With HSE06 hybrid DFT, we obtain for monoclinic sodium metathioantimonite [C2/c] a theoretical VBM–CBM gap of 1.40 eV. Experiment gives it a band gap of 1.73 eV (monoclinic, powder, 300 K, UV-Vis diffuse reflectance). Calculations on monoclinic Na3BN2 [P21/c] with HSE06 hybrid DFT yield a theoretical VBM–CBM gap of 2.89 eV. With r2SCAN meta-GGA, we obtain for L12 FeNi3 [Pm-3m] a theoretical VBM–CBM gap of 0.00 eV. Calculations on triclinic CuTi5S10 [P-1] with r2SCAN meta-GGA yield a theoretical VBM–CBM gap of 0.00 eV.